{"compound": "CaZn₁₁Si", "space_group": "C2/m", "method": "r2SCAN meta-GGA", "V_zz(Ca) [×10²¹ V/m²]": 0.90, "asymmetry parameter of the electric field gradient at Ca": 0.22, "size of the Ca NMR quadrupolar coupling C_Q [MHz]": 0.893, "highest zero-field quadrupole resonance frequency of the Ca nuclei [MHz]": 0.190, "V_zz(Si) [×10²¹ V/m²]": -1.24, "asymmetry parameter of the electric field gradient at Si": 0.41}
{"compound": "HfSnO₄", "space_group": "I4₁md", "method": "r2SCAN meta-GGA", "V_zz(Hf) [×10²¹ V/m²]": 22.6, "asymmetry parameter of the electric field gradient at Hf": 0.22, "size of the Hf NMR quadrupolar coupling C_Q [MHz]": 1839, "highest zero-field quadrupole resonance frequency of the Hf nuclei [MHz]": 392, "V_zz(Sn) [×10²¹ V/m²]": 3.81, "asymmetry parameter of the electric field gradient at Sn": 0.60}
{"compound": "HfCuAl", "space_group": "P6̄2m", "method": "r2SCAN meta-GGA", "N(E_F) including spin-orbit coupling [per eV per atom]": 0.28, "cohesive energy with SOC [eV atom⁻¹]": 4.94}
{"compound": "Sc₃Pt₄Si₄", "space_group": "Immm", "method": "r2SCAN meta-GGA", "Im ε_inter at ħω = 3 eV": 13, "Im ε_inter at ħω = 5 eV": 10}
{"compound": "Na₅USe₅", "space_group": "C2/m", "method": "r²SCAN+rVV10", "mean Bader atomic volume of sodium [Å³]": 10.2, "mean Bader atomic volume of uranium [Å³]": 19.8, "mean Bader atomic volume of selenium [Å³]": 42.6}
{"compound": "Hf2Co2Si", "space_group": "Cmmm", "method": "r2SCAN meta-GGA", "Fermi-level density of states [per eV per atom]": 0.68}
{"compound": "MnGeOTe", "space_group": "P2₁/m", "method": "r2SCAN meta-GGA", "volume [Å³ per atom]": 19.1}
{"compound": "Ca3Cu4Si4", "space_group": "Immm", "method": "r2SCAN meta-GGA", "wavelength of the dip in reflectivity [nm]": 690, "reflectance at the local minimum of the reflection spectrum [%]": 36}
{"compound": "La₄Rh₄O₁₁", "space_group": "Pm", "method": "r2SCAN meta-GGA", "linear pressure coefficient of E_g [meV/GPa]": 9.9, "theoretical band-gap deformation potential dE_g/d ln V [eV]": -1.68, "theoretical change in the smallest direct energy gap per unit volumetric strain [eV]": -1.57, "inverse volume compressibility [GPa]": 170}
{"compound": "Fr₂Na₃H₅", "space_group": "C2/m", "method": "r2SCAN meta-GGA", "mean Bader atomic volume of francium [Å³]": 45.2, "mean Bader atomic volume of sodium [Å³]": 10.9, "mean Bader atomic volume of hydrogen [Å³]": 20.5}
{"compound": "NdP₅", "space_group": "P2₁/m", "method": "r2SCAN meta-GGA", "elastic stiffness C46 [GPa]": -7.6}
{"compound": "bismuth octaborate", "space_group": "P1̄", "method": "r²SCAN shifted to the HSE06 gap with spin–orbit coupling", "E_onset (direct absorption, α = 1/μm) [eV]": 5.35, "theoretical absorption edge offset above E_g [eV]": 0.37, "E_onset (direct absorption, α = 10/μm) [eV]": 5.50, "linear absorption coefficient (direct transitions, 589 nm) [per μm]": 0.00, "η_max of an ideal 0.5 μm thick solar cell (direct transitions only) [%]": 0.0}
{"compound": "C₁₄H₁₆MgN₂O₁₂", "space_group": "P1̄", "experiment": "volume = 9.75 Å³/atom (200 K, diffraction)", "method": "r²SCAN+rVV10", "volume [Å³ per atom]": 9.2}
{"compound": "Na₃PaGe₂S₆", "space_group": "C2/m", "method": "r2SCAN meta-GGA", "theoretical band-gap energy [eV]": 1.45}
{"compound": "ZrMnSb₂", "space_group": "C2/m", "method": "r2SCAN meta-GGA", "ρλ product along the least favorable axis [×10⁻¹⁶ Ω m²]": 74.8}
{"compound": "Heusler ScPd₂Sn", "space_group": "Fm3̄m", "method": "r2SCAN meta-GGA", "Sc 3d orbital occupancy per atom": 1.8, "E_F-referenced center of mass of the occupied Sc 3d partial DOS [eV]": -2.63, "Pd 4d orbital occupancy per atom": 9.3, "E_F-referenced center of mass of the occupied Pd 4d partial DOS [eV]": -3.50, "Sn 5s orbital occupancy per atom": 1.3, "E_F-referenced center of mass of the occupied Sn 5s partial DOS [eV]": -8.22}